First-principles data

Crystal; Space group; Case; Functional; Remark; Result; experiment
NaScSi2O6; C2/c; -; r2SCAN; -; "ρ_calc 3.21 g/cm³; formation energy ΔEcp relative to the most competing phases -32 meV per atom; crystal binding energy relative to isolated atoms 6.31 eV/atom"; -
Bi1 O4 V1; P21/m, #11; -; PBE; -; "ρ_calc 6.38 g/cm³; formation energy ΔEcp relative to the most competing phases 103 meV per atom; crystal binding energy relative to isolated atoms 5.28 eV/atom"; Bi1 O4 V1 (pucherite, Pbcn): density 6.57 g/cm³ (calculated from X-ray cell)
omega-WB2; -; -; r2SCAN; -; cell volume per atom 9.1 A^3/atom; volume 8.91 Å³/atom (diffraction)
SrLa2Sc2O7; I4/mmm; -; PBE0; -; calculated bandgap energy 5.72 eV; -
vacancy-ordered double perovskite Cs2ZrCl6; -; -; PBE; -; "ρ_calc 3.02 g/cm³; formation energy ΔEcp relative to the most competing phases -132 meV per atom; crystal binding energy relative to isolated atoms 3.86 eV/atom"; density 3.33 g/cm³ (cubic)
O9 V8; P-1, #2; -; r2SCAN+U; -; "largest atomic magnetic moment 2.12 μ_B; magnetisation μ0M 0.00 T; energy change from FM to the most stable non-FM ordering -238 meV per magnetic atom"; -
Br2 Co1 I4 Zr1; C2/m, #12; -; r2SCAN+U; -; cell volume per atom 40.8 A^3/atom; -
Ce1 Pb1 Ru1; P4/nmm, #129; -; r2SCAN; -; net magnetic moment μ 0.00 Bohr magnetons per atom; -
ordered CsI0.25Br0.75; Pm-3m, #221; -; rev-vdW-DF2; -; "ρ_calc 3.73 g/cm³; formation energy ΔEcp relative to the most competing phases 36 meV per atom"; -
Cu2 S4 Sn1; I-4, #82; -; r2SCAN; -; calculated bandgap energy 0.00 eV; -
Cr1 F5 Rb3 Te1; C2/m, #12; -; r2SCAN+U; -; net magnetic moment μ 0.00 Bohr magnetons per atom; -
I6 La6 S1 Te2; P-31m, #162; -; r2SCAN+rVV10; -; cell volume per atom 37.3 A^3/atom; -
TlF; Pbcm; -; r2SCAN+rVV10; -; calculated smallest direct band-gap energy Eg,dir 3.33 eV; -
cubic perovskite KCaCl3; -; -; r2SCAN+rVV10; -; net magnetic moment μ 0.00 Bohr magnetons per atom; -
Br3 C8 Gd8; Pmm2, #25; -; r2SCAN; the magnetic order is undecided; net magnetic moment μ 0.00 Bohr magnetons per atom; -
RuIr2B2; R3m; no spin; r2SCAN; -; formation enthalpy -0.23 eV/atom; -
CsCl-type GdCd; Pm-3m, #221; -; r2SCAN; -; "largest atomic magnetic moment 7.39 μ_B; magnetisation μ0M 1.73 T; abs(P(EF)) 1 %; energy change from FM to the most stable non-FM ordering 34 meV per magnetic atom"; -
Be1 Ni1 Pt5; P4/mmm, #123; -; r2SCAN; -; "ρ_calc 17.61 g/cm³; formation energy ΔEcp relative to the most competing phases 104 meV per atom; crystal binding energy relative to isolated atoms 5.47 eV/atom; DOS at the Fermi level 0.98 per eV per atom"; -
Ba2 Be2 Hf1 O6; R-3m, #166; -; HSE06; -; "calculated smallest direct band-gap energy Eg,dir 6.33 eV; ρ_calc 6.41 g/cm³; formation energy ΔEcp relative to the most competing phases 31 meV per atom"; -
tetragonal YOCl; -; -; G0W0 from r2SCAN; -; calculated difference between the direct and fundamental G0W0 band gaps without excitonic effects 0.03 eV; -
C1 Fe2 Si1 U1; Cmcm, #63; spin polarisation off; r2SCAN; -; formation enthalpy -0.20 eV/atom; -
As1 Te3 Zr4; P-6m2, #187; -; PET-OMat, quasi-harmonic to first order (on a structure that the potential relaxed and DFT didn't); -; "orientationally averaged coefficient of linear thermal expansion α at room temperature from a machine-learned interatomic potential 8.9 10⁻⁶/K; linear thermal expansivity α averaged over 300–1000 K with a machine-learned force field 9.2 10⁻⁶/K; average Grüneisen parameter at room temperature from a machine-learning potential 1.49; axial thermal expansivity along a at room temperature using a machine-learned force field 8.0 10⁻⁶/K; αb (300 K, MLIP) 8.0 10⁻⁶/K; linear thermal expansion coefficient αc at room temperature calculated with a machine learning interatomic potential 10.7 10⁻⁶/K"; -
paraelectric Sn2P2S6; -; -; r2SCAN+rVV10; -; "ρ_calc 3.27 g/cm³; crystal binding energy relative to isolated atoms 3.62 eV/atom"; Sn2P2S6 (monoclinic, first modification): density 3.55 g/cm³ (X-ray density)
Gd1 Mn2 Na3 O6; C2/m, #12; -; r2SCAN+U+rVV10; -; calculated bandgap energy 1.72 eV; -